Calculated properties

At the DFT (r2SCAN) level, GdAg4Zn in F-43m shows a largest local moment of 7.16 Bohr magnetons, a magnetisation μ0M of 0.00 T, a magnitude of the spin polarization at the Fermi level of 0.0 % and a ferromagnetic stabilization energy relative to the lowest competing magnetic order of -19 meV per magnetic atom.
At the DFT (r2SCAN) level, CoZrNb2S6 in P6322 shows a largest local moment of 2.05 Bohr magnetons, a magnetisation μ0M of 0.09 T, a magnitude of the spin polarization at the Fermi level of 42 % and a ferromagnetic stabilization energy relative to the lowest competing magnetic order of 30 meV per magnetic atom.
At the DFT (r2SCAN) level, Na2FeTiO4 in #10 (remark: the magnetic order is undecided) shows a largest local moment of 3.55 Bohr magnetons, a magnetisation μ0M of 0.00 T and a ferromagnetic stabilization energy relative to the lowest competing magnetic order of 0.0 meV per magnetic atom.
At the DFT-PBE level, NaMn2O4 in #12 shows a largest local moment of 2.10 Bohr magnetons, a magnetisation μ0M of 0.73 T, a magnitude of the spin polarization at the Fermi level of 100 % and a ferromagnetic stabilization energy relative to the lowest competing magnetic order of -0.2 meV per magnetic atom.
At the r2SCAN+rVV10 level, CrMoO(PO4) in #15 shows a largest local moment of 2.95 Bohr magnetons, a magnetisation μ0M of 0.12 T and a ferromagnetic stabilization energy relative to the lowest competing magnetic order of -292 meV per magnetic atom.
At the DFT (r2SCAN) level, BaCuMnS3 in #63 shows a largest local moment of 4.01 Bohr magnetons, a magnetisation μ0M of 0.38 T, a magnitude of the spin polarization at the Fermi level of 97 % and a ferromagnetic stabilization energy relative to the lowest competing magnetic order of 15.1 meV per magnetic atom.
At the DFT (r2SCAN) level, TiNb2Fe3C in #141 shows a largest local moment of 2.56 Bohr magnetons, a magnetisation μ0M of 0.68 T, a magnitude of the spin polarization at the Fermi level of 2 % and a ferromagnetic stabilization energy relative to the lowest competing magnetic order of 191.5 meV per magnetic atom.
According to r2SCAN+rVV10, Mn2Fe6O11 in P2 has a largest local moment of 3.70 Bohr magnetons, a magnetisation μ0M of 0.00 T and a ferromagnetic stabilization energy relative to the lowest competing magnetic order of -252 meV per magnetic atom.
According to r2SCAN+rVV10, LaMnSnF in #129 has a largest local moment of 4.05 Bohr magnetons, a magnetisation μ0M of 0.00 T, a magnitude of the spin polarization at the Fermi level of 0.0 % and a ferromagnetic stabilization energy relative to the lowest competing magnetic order of -220 meV per magnetic atom.
At the r2SCAN+rVV10 level, PbBi2CuO5 in #81 (remark: the magnetic order is undecided) shows a largest local moment of 0.60 Bohr magnetons, a magnetisation μ0M of 0.00 T, a magnitude of the spin polarization at the Fermi level of 61 % and a ferromagnetic stabilization energy relative to the lowest competing magnetic order of -1.4 meV per magnetic atom.
At the DFT (r2SCAN) level, ScVAl4 in #216 shows a largest local moment of 1.82 Bohr magnetons, a magnetisation μ0M of 0.12 T, a magnitude of the spin polarization at the Fermi level of 19 % and a ferromagnetic stabilization energy relative to the lowest competing magnetic order of 12 meV per magnetic atom.
According to DFT (r2SCAN), RbRuO2 in #122 has a largest local moment of 1.26 Bohr magnetons, a magnetisation μ0M of 0.00 T, a magnitude of the spin polarization at the Fermi level of 0.0 % and a ferromagnetic stabilization energy relative to the lowest competing magnetic order of -100 meV per magnetic atom.
At the r2SCAN+U+rVV10 level, TlMnCl3 in #62 (remark: the magnetic order is undecided) shows a largest local moment of 4.44 Bohr magnetons, a magnetisation μ0M of 0.00 T and a ferromagnetic stabilization energy relative to the lowest competing magnetic order of 0.0 meV per magnetic atom. Experimentally, TlMnCl3 (phase not stated) has an ordered moment of 4.7 μB (for Mn, 4.2 K, neutron diffraction).
According to r2SCAN+rVV10, TlMo2Cl7 in #2 has a largest local moment of 1.57 Bohr magnetons and a magnetisation μ0M of 0.00 T.
At the DFT-PBE level, CaEu3Pt4 in #25 shows a largest local moment of 6.63 Bohr magnetons, a magnetisation μ0M of 0.00 T and a magnitude of the spin polarization at the Fermi level of 0.0 %.
At the r2SCAN+U level, CsTlMo2F6 in #5 shows a largest local moment of 2.22 Bohr magnetons, a magnetisation μ0M of 0.00 T and a ferromagnetic stabilization energy relative to the lowest competing magnetic order of -9 meV per magnetic atom.
According to DFT-PBE, Cs5GdS4 in P-42c has a largest local moment of 6.90 Bohr magnetons, a magnetisation μ0M of 0.18 T and a ferromagnetic stabilization energy relative to the lowest competing magnetic order of 0.0 meV per magnetic atom.
At the DFT (r2SCAN) level, Fe2CrVO6 in #148 shows a largest local moment of 3.73 Bohr magnetons, a magnetisation μ0M of 0.59 T and a ferromagnetic stabilization energy relative to the lowest competing magnetic order of -244 meV per magnetic atom.
At the DFT-PBE level, Gd2NiCu3 in #26 shows a largest local moment of 7.00 Bohr magnetons, a magnetisation μ0M of 1.56 T, a magnitude of the spin polarization at the Fermi level of 6 % and a ferromagnetic stabilization energy relative to the lowest competing magnetic order of 7 meV per magnetic atom.
At the DFT (r2SCAN) level, TlPdF3 in P63/mmc shows a largest local moment of 1.27 Bohr magnetons, a magnetisation μ0M of 0.00 T and a ferromagnetic stabilization energy relative to the lowest competing magnetic order of -488 meV per magnetic atom.
According to DFT (r2SCAN), PdIrF6 in #148 has a largest local moment of 1.35 Bohr magnetons and a magnetisation μ0M of 0.00 T.
At the r2SCAN+U+rVV10 level, MnNbI6 in Pnnm (remark: the magnetic order is undecided) shows a largest local moment of 4.55 Bohr magnetons, a magnetisation μ0M of 0.16 T and a ferromagnetic stabilization energy relative to the lowest competing magnetic order of 0.0 meV per magnetic atom.
According to DFT (r2SCAN), ScZrAl2 in #38 (remark: the magnetic order is undecided) has a largest local moment of 0.15 Bohr magnetons, a magnetisation μ0M of 0.00 T, a magnitude of the spin polarization at the Fermi level of 0.0 % and a ferromagnetic stabilization energy relative to the lowest competing magnetic order of -2 meV per magnetic atom.
At the r2SCAN+U level, Mn3Al2Si3O12 in #230 shows a largest local moment of 4.36 Bohr magnetons, a magnetisation μ0M of 0.00 T and a ferromagnetic stabilization energy relative to the lowest competing magnetic order of -3 meV per magnetic atom.
At the DFT (r2SCAN) level, Y2Co3Ge5 in Ibam shows a largest local moment of 0.93 Bohr magnetons, a magnetisation μ0M of 0.06 T, a magnitude of the spin polarization at the Fermi level of 10 % and a ferromagnetic stabilization energy relative to the lowest competing magnetic order of 7 meV per magnetic atom.
At the r2SCAN+rVV10 level, TiZn in #123 shows a largest local moment of 0.73 Bohr magnetons, a magnetisation μ0M of 0.00 T, a magnitude of the spin polarization at the Fermi level of 0.0 % and a ferromagnetic stabilization energy relative to the lowest competing magnetic order of -5 meV per magnetic atom.
According to DFT (r2SCAN), LiCuF4 in #109 has a largest local moment of 1.17 Bohr magnetons, a magnetisation μ0M of 0.00 T and a ferromagnetic stabilization energy relative to the lowest competing magnetic order of -42 meV per magnetic atom.
According to DFT (r2SCAN), Zr2TcFe in #225 (remark: the magnetic order is undecided) has a largest local moment of 2.14 Bohr magnetons, a magnetisation μ0M of 0.00 T, a magnitude of the spin polarization at the Fermi level of 0.0 % and a ferromagnetic stabilization energy relative to the lowest competing magnetic order of -3 meV per magnetic atom.
According to DFT-PBE, Ag2NiCl4 in #65 has a largest local moment of 1.49 Bohr magnetons, a magnetisation μ0M of 0.00 T and a ferromagnetic stabilization energy relative to the lowest competing magnetic order of -2 meV per magnetic atom.
According to DFT (r2SCAN), LiCrO4 in Cmcm has a largest local moment of 0.45 Bohr magnetons, a magnetisation μ0M of 0.15 T and a ferromagnetic stabilization energy relative to the lowest competing magnetic order of 2 meV per magnetic atom.
At the DFT (r2SCAN) level, MnCu4In in F-43m shows a largest local moment of 4.21 Bohr magnetons, a magnetisation μ0M of 0.59 T, a magnitude of the spin polarization at the Fermi level of 30 % and a ferromagnetic stabilization energy relative to the lowest competing magnetic order of 68.1 meV per magnetic atom. Experiment gives MnCu4In (P63mc) an ordered moment of 4.5 μB (for Mn, at 22 K, by neutron diffraction).
At the r2SCAN+U level, Mg5Ni4O6(OH)3F3 in P3m1 shows a largest local moment of 1.68 Bohr magnetons and a magnetisation μ0M of 0.00 T.